First-principles data

Task: estimate the DFT-PBEsol result for Ba2SbAs3P2 in P1, No. 1.
Answer: cell volume per atom 27.1 Å3/atom

Task: estimate the r2SCAN+D3(BJ)-ATM result for Ca6AuAg in I4/mmm, No. 139.
Answer: cell volume per atom 32.4 Å3/atom

Q: What does SCAN+rVV10 give for Bi4Se3Te3 in Cm, No. 8?
A: The cell volume per atom is 31.6 Å3/atom.

Task: estimate the PET-OMat-S (machine-learned potential) result for Ca3Pd2Au in Cmmm, No. 65.
Answer: cell volume per atom 22.9 Å3/atom

Task: estimate the DFT-PBEsol result for Pt12Sn3Pb in Im-3m, No. 229.
Answer: cell volume per atom 16.3 Å3/atom

Q: What does DFT-PBEsol give for NbPtGe in P21/m, No. 11?
A: The cell volume per atom is 15.8 Å3/atom.

Q: What does hybrid DFT (HSE06) give for BaAg2SnS2Se2 in C2, No. 5?
A: The cell volume per atom is 27.3 Å3/atom.

Task: estimate the PET-OMat-S (machine-learned potential) result for β-Co2As2O7 in C2/m, No. 12.
Answer: cell volume per atom 12.3 Å3/atom
Experimentally, Co2As2O7 (P-1) has a volume of 11.81 Å³/atom (295 K, diffraction).

Q: What does MACE-MPA-0 (machine-learned potential) give for Pd4Au3In2 in C2/m, No. 12?
A: The cell volume per atom is 17.3 Å3/atom.

Q: What does DFT (r2SCAN) give for CdO in I4/m, No. 87?
A: The cell volume per atom is 19.3 Å3/atom.
As measured, CdO (Fm-3m) has a volume of 12.94 Å³/atom (diffraction).

Task: estimate the DFT-PBEsol result for TaIrCu4 in F-43m, No. 216.
Answer: cell volume per atom 12.4 Å3/atom

Q: What does r2SCAN+rVV10 give for TaSn3Te5SSe2 in Pm, No. 6?
A: The cell volume per atom is 29.6 Å3/atom.